Simulation summary

When hcp nickel (P6$_{3}$/mmc) is calculated with r2SCAN, the mean atomic volume is 10.6 Å³/atom. When Ni (Fm-3m) is measured, the volume is 10.94 Å³/atom (293 K, diffraction). We ran optB88-vdW on a tetragonal RuRh$_{2}$Pd(110) slab (P4/mmm) (t$_{film}$ = 5.7 Å) (remark: doubtful: it includes the strain energy of another functional's geometry) and found that its surface energy is 2.52 J/m^2. When a tetragonal Pt$_{2}$Ni$_{3}$Al$_{5}$(101) slab (P4/mmm) (t$_{film}$ = 8.7 Å) is calculated with PBEsol, the DOS near E$_{F}$ (about ±0.2 eV) is 0.459 states/eV per atom. When cubic lead(IV) sulfide (PbS$_{2}$) (Pa$\bar{3}$) is calculated with HSE06, the calculated E$_{gap}$ is 1.51 eV. When Sb-site Pb (Pb$_{Sb}$) (site 2 of 2) in trigonal AuSb$_{4}$Te$_{7}$ (P$\bar{3}$m1) (1 in every 12 substituted) is calculated with vdW-DF2 (remark: doubtful: the cells may differ in a second way, such as a distortion that only some of them made, so their differences needn't come from the stated change), the substitutional energy is -0.70 eV. When a neutral vacant Pu site (Va$_{Pu}$) in tetragonal PuNi$_{2}$Si$_{2}$ (I4/mmm) (40-atom supercell, referenced to the pure elements) is calculated with MACE-MPA-0 (machine-learned potential), the E$_{form}$ is 3.50 eV. When orthorhombic NaCu$_{3}$ZrTe$_{2}$S$_{2}$ (Cmm2) is calculated with PBEsol, the electron effective mass m* is 0.66 m_e. We ran r2SCAN+SOC on a monoclinic IrPtGe$_{2}$(010) slab (P2$_{1}$/m) (t$_{film}$ = 3.7 Å) and found that its E$_{vac}$ − E$_{F}$ is 4.90 eV. We ran SevenNet-0 (machine-learned potential) on an orthorhombic LuAu$_{3}$(100) slab (Pmmn) (t$_{film}$ = 9.8 Å) and found that its surface energy is 0.80 J/m^2. We ran HSE06 on a neutral vacant Ga site (Va$_{Ga}$) (site 3 of 3) in monoclinic Ga$_{3}$Al$_{2}$N$_{4}$P (Cm) (periodic cell with 30 atoms) and found that its average displacement of first-nearest-neighbor atoms away from the defect site is -0.242 Å and its maximum atomic displacement in the host lattice is 1.961 Å. We ran HSEsol on a neutral vacant Mo site (Va$_{Mo}$) (site 2 of 2) in tetragonal Ti$_{4}$Mo$_{3}$Al$_{9}$ (P4/mmm) (periodic cell with 32 atoms) and found that its DOS near E$_{F}$ (about ±0.4 eV) is 0.463 states/eV per atom. When orthorhombic Ga$_{2}$AlP$_{2}$As (Pmm2) is calculated with evGW0@PBEsol, the calculated largest E$_{g}$ near the Fermi energy is 1.739 eV and the calculated HOMO-LUMO gap is 1.739 eV. When trigonal La$_{3}$P$_{2}$S (P$\bar{3}$m1) is calculated with MACE-MPA-0 (machine-learned potential), the mean atomic volume is 27.0 Å³/atom. When cubic Bi$_{2}$Pd (Pa$\bar{3}$) is calculated with r2SCAN, the cell parameter a is 6.774 Å. We ran PBEsol on the (110) surface of RuFeAl2 (Fm-3m) (4.1 Å film) and found that its surface energy is 2.26 J/m^2. We ran SCAN+rVV10 on a tetragonal CdSn$_{4}$Se$_{5}$(110) slab (I4/mmm) (t$_{film}$ = 11.8 Å) and found that its electron affinity (EA) is 3.68 eV. When a hexagonal BaGa$_{5}$(10$\bar{1}$0) slab (P6/mmm) (t$_{film}$ = 7.9 Å) is calculated with HSE06, the E$_{vac}$ − E$_{F}$ is 4.03 eV. When monoclinic Hf$_{2}$Ta$_{3}$VC$_{6}$ (C2/m) is calculated with r2SCAN+rVV10+SOC, the DOS near E$_{F}$ (about ±0.4 eV) is 0.308 states/eV per atom. We ran GW (G₀W₀@r2SCAN) on As substituting for O (site 2 of 3) in ZnSO4 (Pnma) (3.12% As) and found that its calculated HOMO-LUMO gap is 3.354 eV. When Sc2Rh4Cu2B (I4/mmm) is calculated with HSE06, the DOS near E$_{F}$ (about ±0.4 eV) is 0.197 states/eV per atom. When orthorhombic Be$_{3}$HgTe$_{2}$S$_{2}$ (Cmm2) is calculated with LDA, the electron effective mass m* is 0.15 m_e. When a cubic Sc$_{2}$RuIr(110) slab (Fm$\bar{3}$m) (t$_{film}$ = 6.7 Å) is calculated with r2SCAN+SOC, the E$_{vac}$ − E$_{F}$ is 4.31 eV. When W5Ag2 (C2/m) is calculated with r2SCAN, the DOS near E$_{F}$ (about ±0.2 eV) is 0.483 states/eV per atom. We ran r2SCAN+rVV10 on a cubic Mg$_{2}$NbIr(110) slab (F$\bar{4}$3m) (t$_{film}$ = 18.0 Å) and found that its calculated E$_{gap}$ is 0.00 eV. When Mg-site Au (Au$_{Mg}$) in tetragonal Mg$_{2}$CdZn$_{2}$O$_{5}$ (I$\bar{4}$m2) (1 in every 10 substituted) is calculated with r2SCAN+D3(BJ) (remark: doubtful: it includes the strain energy of another functional's geometry), the substitutional energy is 7.11 eV. When a tetragonal Sr$_{5}$O$_{4}$(001) slab (I4/m) (t$_{film}$ = 10.4 Å) is calculated with HISS+SOC, the calculated E$_{gap}$ is 0.65 eV. When vanadium-site Nb (Nb$_{V}$) (next to 4 Pt and 10 V) in tetragonal V$_{7}$Pt (I4/mmm) (1 in every 28 substituted) is calculated with HSE06, the DOS near E$_{F}$ (about ±0.4 eV) is 0.580 states/eV per atom. When a hexagonal HfPtAl(10$\bar{1}$0) slab (P$\bar{6}$2m) (t$_{film}$ = 18.4 Å) is calculated with HSE06, the calculated E$_{gap}$ is 0.00 eV. When trigonal AlSnO$_{3}$ (P$\bar{3}$1m) is calculated with PBEsol, the lowest q = 0 optical phonon frequency ν$_{opt}$ (minus sign if imaginary) is 135.6 cm^-1. When La-site Sr (Sr$_{La}$) in orthorhombic La$_{2}$Zn$_{3}$GaGe$_{4}$ (C222) (1 in every 6 substituted) is calculated with r2SCAN, the DOS near E$_{F}$ (about ±0.4 eV) is 0.280 states/eV per atom. When a rhombohedral Sc$_{4}$Pt$_{2}$AuAg(11$\bar{2}$0) slab (R$\bar{3}$m) (t$_{film}$ = 9.3 Å) is calculated with r2SCAN, the E$_{vac}$ − E$_{F}$ is 3.59 eV. We ran PBEsol on a tetragonal Na$_{2}$BaSiSe$_{4}$(100) slab (I$\bar{4}$2m) (t$_{film}$ = 11.1 Å) and found that its surface energy is 0.32 J/m^2.